Computed values

[r2SCAN meta-GGA] ZnSeBr4 [I-4]: cell volume per atom = 30.4 Å³ per atom
[r2SCAN meta-GGA] Al1 N4 Sc3 [Pmn21]: cell volume per atom = 11.0 Å³ per atom
[r2SCAN meta-GGA] Sr2LaAlO5 [Fmmm]: cell volume per atom = 14.3 Å³ per atom
[r2SCAN+rVV10] Mg1 Rh3 Sb4 [P63/mmc], no spin: cell volume per atom = 20.5 Å³ per atom
[r2SCAN meta-GGA] C2 Re2 W1 [P63/mmc]: cell volume per atom = 11.1 Å³ per atom
[r2SCAN meta-GGA] MnSnO3 [R3c]: cell volume per atom = 11.7 Å³ per atom [experiment: MnSnO3 (R-3): volume = 12.02 Å³/atom (diffraction)]
[r2SCAN+rVV10] As3 Mn3 Mo1 [C2/m]: cell volume per atom = 16.6 Å³ per atom
[r2SCAN+U] Ir2 Ni1 O5 [Cc]: cell volume per atom = 10.7 Å³ per atom
[r2SCAN+rVV10] Be1 Mg1 S2 [P41212]: cell volume per atom = 18.6 Å³ per atom
[HSE06 hybrid DFT] B1 Ni1 O2 [I-42d]: cell volume per atom = 7.9 Å³ per atom
[HSE06 hybrid DFT] Cu1 La2 O6 Ti1 [C2/c]: cell volume per atom = 12.7 Å³ per atom
[r2SCAN meta-GGA] Ba2ZnZrS5 [Pnma]: cell volume per atom = 25.3 Å³ per atom